First-principles data

| formula | symmetry | case | method | remark | highest zone-center phonon frequency [cm-1] | experiment |
|---|---|---|---|---|---|---|
| θ-Al2O3 | - | under biaxial strain of +1% in the (001) plane | rigid-ion Morse (force field) | without LO-TO splitting | 924 | unstrained Al2O3 (corundum, R-3c): highest zone-centre phonon 751 cm⁻¹ (ceramic, Raman backscattering) |
| hexagonal SiAs2O7 | P63/m | constrained to the SiP2O7 lattice | GGA-PBE | without LO-TO splitting | 1204 | - |
| CaF2-type CoSi2 | - | under biaxial strain of +1.6% in the (001) plane, other dimensions fixed | PET-MAD-S 1.6 (machine-learned potential) | without LO-TO splitting | 296 | - |
| monoclinic Ti2SiGe | C2/m | - | GGA-PBEsol | without LO-TO splitting | 353 | - |